r2SCAN gives Cs₂RbZnF₆ [Fm-3m] an Im ε_inter at ħω = 0.5 eV of 0.00, an Im ε_inter at ħω = 0.75 eV of 0.00, an Im ε_inter at ħω = 1 eV of 0.17, an Im ε_inter at ħω = 1.25 eV of 1.5, an Im ε_inter at ħω = 1.5 eV of 0.49 and an Im ε_inter at ħω = 2 eV of 0.00.
r2SCAN gives Ba₂ZnIn₃Sn₄ [P-4m2] a volume of 30.3 Å³ per atom.
r2SCAN gives NaHg₆In [Cmmm] a mean Bader basin volume V_Bader of Na of 9.5 Å3, a mean Bader basin volume V_Bader of Hg of 28.1 Å3 and a mean Bader basin volume V_Bader of In of 23.8 Å3.
r²SCAN shifted to the HSE06 gap gives LiCu₂O₂ [Pnma] a theoretical onset energy in excess of the band gap E_g of 0.23 eV, a direct absorption onset at α = 10 μm⁻¹ of 3.07 eV, a direct absorption coefficient at 589 nm of 0.00 per μm and a photovoltaic efficiency limit of a 0.5 μm film from direct optical transitions of 9.0 %.
r2SCAN gives ScNiIr₂B [P4/mmm] a theoretical band-gap energy of 0.00 eV.
r²SCAN+rVV10 gives C₁₀H₈Hg₂N₆S₄ [C2/c] a volume of 13.8 Å³ per atom. Experiment gives it a volume of 14.19 Å³/atom (100 K, diffraction).
HSE06 predicts that GeS [P4/nmm] has a theoretical smallest valence-to-conduction band separation at the same k-point of 1.15 eV and a theoretical band gap including spin-orbit coupling of 1.13 eV. Experiment gives GeS (Pnma) a smallest direct gap of 1.7 eV (single crystal, 20 K, photoreflectance). Experiment gives GeS (orthorhombic) a band gap of 1.6 eV (indirect).
r²SCAN+rVV10 predicts that La₅AsSe₄ [I4/mmm] has a resistivity–mean free path product along the worst axis of 21.1 ×10⁻¹⁶ Ω m².